{"formula": "Cu3 V2 Zn1", "sg": "P4/mmm", "xc": "PBEsol", "V/N [Å³/atom]": 12.2}
{"formula": "Ni2CuAg5", "sg": "P2/m", "xc": "r2SCAN", "V/N [Å³/atom]": 14.9}
{"formula": "niobium arsenide (NbAs)", "sg": "I41md", "lab value": "volume 17.39 Å³/atom (diffraction)", "xc": "MS-B86bl", "V/N [Å³/atom]": 17.3}
{"formula": "TiMo2Ru", "sg": "F-43m", "case": "at 9 GPa", "xc": "HSE06", "V/N [Å³/atom]": 14.4}
{"formula": "Ti8LiPtCu2", "sg": "C2/m", "xc": "MACE-MPA-0 (machine-learned potential)", "V/N [Å³/atom]": 15.5}
{"formula": "Au2 O8 Pb5", "sg": "I4/mmm", "xc": "PBEsol", "V/N [Å³/atom]": 15.6}
{"formula": "Ag2 Be1 Se4 Ti1", "sg": "I-4", "case": "at 1 GPa", "xc": "PBEsol", "V/N [Å³/atom]": 22.2}
{"formula": "As2 Be2 Sr1", "sg": "P-3m1", "xc": "r2SCAN", "V/N [Å³/atom]": 19.2}
{"formula": "zirconium digermanide (ZrGe2)", "sg": "P6222", "lab value": "ZrGe2 (Cmcm): volume 17.78 Å³/atom (diffraction)", "xc": "PBEsol", "V/N [Å³/atom]": 17.7}
{"formula": "Co2 Mn1 Pb3", "sg": "Cmmm", "xc": "r2SCAN", "V/N [Å³/atom]": 20.9}
{"formula": "Ge1 Hf1 O8 Ti2", "sg": "Cmm2", "xc": "r2SCAN+D3(BJ)", "V/N [Å³/atom]": 10.6}
{"formula": "Cd1 S3 Se1 Zn3", "sg": "P3m1", "xc": "PBEsol", "V/N [Å³/atom]": 21.3}
{"formula": "O6 Pb1 Sc2 Sn1", "sg": "R-3", "xc": "BLYP", "V/N [Å³/atom]": 15.3}
{"formula": "Au1 Mo1 Zr2", "sg": "Fm-3m", "case": "+1% biaxial strain in the (001) plane", "xc": "MS-PBEl", "V/N [Å³/atom]": 19.1}
{"formula": "Ga1 Pd1", "sg": "Pm-3m", "lab value": "Ga1 Pd1 (P213): volume 14.68 Å³/atom (295 K, diffraction)", "xc": "r2SCAN+rVV10", "V/N [Å³/atom]": 14.4}
{"formula": "Nb4 Pt1", "sg": "C2/m", "xc": "HSE06", "V/N [Å³/atom]": 17.0}